Simulation summary

crystal, space group, system, functional, result, measured
SnCSi6, R3m, -, GFN1-xTB (tight binding), bulk modulus 97 GPa, -
SnTi2Ba3O9, P4/mmm, -, optB88-vdW, volume 13.6 Å³/atom, -
MgMnO2, C2/m, -, HSEsol, theoretical band gap 3.50 eV, -
GaIn2Se3, -, "two-dimensional structure, uniaxial ε = +1% along the shortest lattice translation", PBEsol, ionization potential 5.83 eV, -
germanane (GeH), P-3m1, -, LDA, volume 15.9 Å³/atom, -
HfSnSe4, P-3m1, -, rev-vdW-DF2, shear modulus (Hill average) 20.16 GPa; Young's modulus (Hill average) 50.34 GPa; elastic constant C11 109.8 GPa; elastic constant C12 25.72 GPa; elastic constant C13 11.68 GPa, -
InAlO3, R-3c, on the lattice of YAlO3, r²SCAN, theoretical smallest direct gap 2.520 eV, -
PbCaTi2O6, P4/mmm, at 1.5 GPa, LDA, theoretical band gap 1.74 eV, -
Cd3SeTe2, P3m1, +1% uniaxial strain along [0001], PET-MAD-S 1.6 (machine-learned potential), "energy relative to the unstrained cell 0.462 meV/atom; uniaxial stress, positive in tension 0.477 GPa", -
Cr2ScC2, Fddd, -, PBE, magnetic moment 0.00 μB/atom, -
NbZrN2, P-6m2, biaxially strained by +1.5% in the (0001) plane, PBE, lowest optical phonon at the zone centre (negative if imaginary) 146.9 cm⁻¹, -
Si4GeC2Sn, Pm, +4.5% biaxial strain in the (100) plane, SevenNet-0 (machine-learned potential), volume 17.1 Å³/atom, -
cubic CaVO3, Pm-3m, -, CHGNet 0.3.0 (machine-learned potential), volume 11.4 Å³/atom, -
NbRuSr2O6, P4/mmm, -, PBEsol, volume 12.4 Å³/atom, -
TiZrN2, P4/mmm, -, r²SCAN, elastic Debye temperature 774.7 K, -
CrCdNaF6, P-31c, -, PBE+U, formation energy -2.88 eV/atom, -
CrWP2Cl2, P-6m2, -, PBE, density of states within about 0.2 eV of the Fermi level 0.838 states/eV per atom, -
GaAuHf, P-6m2, biaxially strained by +1.5% in the (0001) plane, PBE, lattice constant a 4.548 Å; lattice constant c 6.226 Å; density 13.26 g/cm³; mean distance to the nearest neighbour 2.760 Å; shortest distance from Ga to its first shell of neighbours 2.628 Å; longest distance from Ga to its first shell of neighbours 2.628 Å, -
cubic BaTiO3, Pm-3m, -3.6% uniaxial strain along [110], rigid-ion Morse (force field), volume 12.6 Å³/atom, unstrained BaTiO3 (Pm-3m): volume = 12.87 Å³/atom (diffraction)
ZrHfO4, P-4m2, biaxially strained by +0.5% in the (001) plane, GW (G₀W₀@LDA), theoretical band gap 6.01 eV, -
Ga3In5, C2/m, -, PBEsol, volume 22.9 Å³/atom, -
CaZnO2, R-3m, R-3m order with 38% unlike pairs, PBEsol, formation energy -2.16 eV/atom, -
Mn3Ni9Ga4, P4/mmm, -0.8% biaxial strain in the (001) plane, PBE, magnetic moment 0.84 μB/atom, -
Al4P2AsSb, P-42m, -, PBE+D3, volume 23.6 Å³/atom, -